DFT results

## MnGe (No. 191), ferromagnetic (0001) planes stacked antiferromagnetically
LDA+SOC results
magnetic moment: 0.00 μB per atom
experiment: MnGe (cubic B20 (FeSi type), P213): saturation moment per atom 1 μB (ceramic, high-field magnetisation)